Calculated properties

## tetragonal Li$_2$O$_2$ (space group #136)
r2SCAN results
volume: 9.6 Å³ per atom
expt.: Li2O2 (P63/mmc): volume 8.37 Å³/atom (diffraction)

## tetragonal SnAg$_4$Sb (space group #123)
r2SCAN results
volume: 20.4 Å³ per atom

## orthorhombic EuBaNaSi$_3$O$_9$ (space group #19)
r2SCAN results
volume: 13.6 Å³ per atom
expt.: volume 13.52 Å³/atom (293 K, diffraction)

## monoclinic HfK$_2$Br$_2$Cl$_4$ (space group #12)
r²SCAN+rVV10 results
volume: 28.8 Å³ per atom